First-principles data

ZrNb5CN5 in P4mm | DFT-PBEsol | lattice constant a 3.126 angstrom | unit-cell parameter c 13.29 angstrom | density 8.159 g/cm3 | average nearest-neighbour interatomic distance 2.171 angstrom | d_min(C–first shell) 2.118 angstrom | first-shell C bond distance (max.) 2.210 angstrom
Ge3SiO8 in P2 | DFT-PBE | lattice constant a 4.313 angstrom | lattice parameter b 5.335 angstrom | unit-cell parameter c 4.770 angstrom | density 5.657 g/cm3 | average nearest-neighbour interatomic distance 1.847 angstrom | lattice parameter β (conventional cell) 90.66 deg
Gd3Pd2SiAs2 in Cmcm | PBE+U | lattice constant a 4.265 angstrom | lattice parameter b 10.92 angstrom | unit-cell parameter c 14.49 angstrom
BaCaHf2O6 in I-42m, at 4.5 GPa | DFT-PBEsol | lattice constant a 5.650 angstrom | unit-cell parameter c 8.251 angstrom | density 7.948 g/cm3 | average nearest-neighbour interatomic distance 2.163 angstrom | d_min(Hf–first shell) 2.063 angstrom | first-shell Hf bond distance (max.) 2.064 angstrom
V3Mn3Sn2 intermetallic in P-6m2, (0001) biaxial strain, ε = -0.8% | DFT-PBEsol | lattice constant a 5.452 angstrom | unit-cell parameter c 4.338 angstrom | density 8.255 g/cm3 | average nearest-neighbour interatomic distance 2.527 angstrom | d_min(V–first shell) 2.434 angstrom | first-shell V bond distance (max.) 3.017 angstrom
hafnium tantalum molybdenum carbide HfTaMoC3 in P-3m1, at p = 20 GPa | DFT (r2SCAN) | lattice constant a 3.117 angstrom | unit-cell parameter c 15.19 angstrom | density 12.76 g/cm3 | average nearest-neighbour interatomic distance 2.183 angstrom | d_min(C–first shell) 2.140 angstrom | first-shell C bond distance (max.) 2.262 angstrom
Sr3Zr3Co2Ni2 intermetallic in Cm, (100) biaxial strain, ε = +0.5% | DFT-PBEsol | lattice constant a 14.26 angstrom | lattice parameter b 3.620 angstrom | unit-cell parameter c 9.974 angstrom | density 5.575 g/cm3 | average nearest-neighbour interatomic distance 2.578 angstrom | d_min(Sr–first shell) 2.922 angstrom
barium strontium hafnium oxide BaSrHf2O6 in Pmm2, uniaxial strain ε = +2.4% along [001] | DFT-PBE | lattice constant a 4.160 angstrom | lattice parameter b 5.865 angstrom | unit-cell parameter c 6.055 angstrom | density 7.619 g/cm3 | average nearest-neighbour interatomic distance 2.228 angstrom | d_min(Ba–first shell) 2.933 angstrom
indium thallium gallium selenide InTl2GaSe4 in P2/m, (001) biaxial strain, ε = +1.5% | DFT-PBEsol | lattice constant a 6.915 angstrom | lattice parameter b 3.970 angstrom | unit-cell parameter c 7.403 angstrom | density 7.428 g/cm3 | average nearest-neighbour interatomic distance 2.809 angstrom | d_min(In–first shell) 2.764 angstrom
WMoS3Se in P3m1, (0001) biaxial strain, ε = +1.6% | PBE+D3(BJ) | lattice constant a 3.234 angstrom | unit-cell parameter c 24.38 angstrom | density 6.845 g/cm3 | average nearest-neighbour interatomic distance 2.437 angstrom | d_min(W–first shell) 2.416 angstrom | first-shell W bond distance (max.) 2.535 angstrom
strontium manganese cobalt oxide Sr2MnCoO6 in P4/mmm, uniaxial strain ε = -3% along [110] | DFT-PBEsol | lattice constant a 5.328 angstrom | unit-cell parameter c 3.765 angstrom | density 5.988 g/cm3 | average nearest-neighbour interatomic distance 2.022 angstrom | d_min(Co–first shell) 1.848 angstrom | first-shell Co bond distance (max.) 1.943 angstrom
Bi2TiAlO6 in Fm-3m, at 6 GPa | DFT (r2SCAN) | lattice constant a 7.638 angstrom | density 8.775 g/cm3 | average nearest-neighbour interatomic distance 2.046 angstrom | d_min(O–first shell) 1.873 angstrom | first-shell O bond distance (max.) 1.946 angstrom | volumetric strain -2.782 %
Sn2AsI in Pmc21 | rev-vdW-DF2 | lattice constant a 4.227 angstrom | lattice parameter b 4.946 angstrom | unit-cell parameter c 12.13 angstrom | density 5.754 g/cm3 | average nearest-neighbour interatomic distance 2.821 angstrom | d_min(As–first shell) 2.647 angstrom
indium cobalt bismuth sulfide InCo3BiS2 in R-3m, (0001) biaxial strain, ε = -1.5% | DFT-PBEsol | lattice constant a 5.268 angstrom | unit-cell parameter c 13.35 angstrom | density 8.770 g/cm3 | average nearest-neighbour interatomic distance 2.296 angstrom | d_min(In–first shell) 2.695 angstrom | first-shell In bond distance (max.) 2.695 angstrom
gallium aluminum phosphide GaAlP2 in R3m | DFT-PBE | lattice constant a 3.896 angstrom | unit-cell parameter c 19.08 angstrom | density 3.151 g/cm3 | average nearest-neighbour interatomic distance 2.384 angstrom
tungsten molybdenum sulfide WMoS4 in P-3m1, (0001) biaxial strain, ε = +1% | PBE+D3(BJ) | lattice constant a 3.182 angstrom | unit-cell parameter c 24.11 angstrom | density 6.408 g/cm3 | average nearest-neighbour interatomic distance 2.410 angstrom | d_min(W–first shell) 2.414 angstrom | first-shell W bond distance (max.) 2.414 angstrom
Ag2HgSiO4 in Pc, uniaxial strain ε = -0.8% along [010] | DFT-PBEsol | lattice constant a 5.417 angstrom | lattice parameter b 6.131 angstrom | unit-cell parameter c 8.586 angstrom | density 7.538 g/cm3 | average nearest-neighbour interatomic distance 1.882 angstrom | d_min(Hg–first shell) 2.248 angstrom
MoP in P-6m2 | DFT-PBE | lattice constant a 3.241 angstrom | unit-cell parameter c 3.195 angstrom | density 7.251 g/cm3 | average nearest-neighbour interatomic distance 2.460 angstrom | d_min(Mo–first shell) 2.460 angstrom | first-shell Mo bond distance (max.) 2.460 angstrom [experiment: a = 3.226 Å (WC-type hexagonal, single crystal, 300 K, single-crystal X-ray diffraction), density 7.34 g/cm³]
SnGeO4 in Cmmm | DFT-PBE | lattice constant a 6.524 angstrom | lattice parameter b 6.637 angstrom | unit-cell parameter c 3.077 angstrom | density 6.365 g/cm3 | average nearest-neighbour interatomic distance 1.952 angstrom
GePb5C5Sn in Cm, +3% biaxial strain in the (001) plane | DFT-PBEsol | lattice constant a 6.836 angstrom | lattice parameter b 11.82 angstrom | unit-cell parameter c 6.543 angstrom | density 8.610 g/cm3 | average nearest-neighbour interatomic distance 2.308 angstrom | d_min(Ge–first shell) 2.587 angstrom
lanthanum lutetium aluminum oxide LaLuAl2O6 in R32 | DFT-PBEsol | lattice constant a 5.297 angstrom | unit-cell parameter c 12.82 angstrom | density 7.416 g/cm3 | average nearest-neighbour interatomic distance 1.976 angstrom | d_min(Lu–first shell) 2.226 angstrom | first-shell Lu bond distance (max.) 2.226 angstrom
Fe (iron) in I4/mmm | DFT-PBE | lattice constant a 2.421 angstrom | unit-cell parameter c 3.683 angstrom | density 8.594 g/cm3 | average nearest-neighbour interatomic distance 2.421 angstrom | d_min(Fe–first shell) 2.421 angstrom | first-shell Fe bond distance (max.) 2.514 angstrom [experiment: Fe (cubic): density 7.87 g/cm³]
AlNbO4 (aluminum niobate) in P-4m2 | DFT (LDA) | lattice constant a 3.357 angstrom | unit-cell parameter c 5.056 angstrom | density 5.360 g/cm3 | average nearest-neighbour interatomic distance 1.892 angstrom
cesium lutetium copper oxide CsLuCuO3 in Imm2 | DFT (LDA) | lattice constant a 3.496 angstrom | lattice parameter b 4.118 angstrom | unit-cell parameter c 11.98 angstrom | density 8.073 g/cm3 | average nearest-neighbour interatomic distance 2.077 angstrom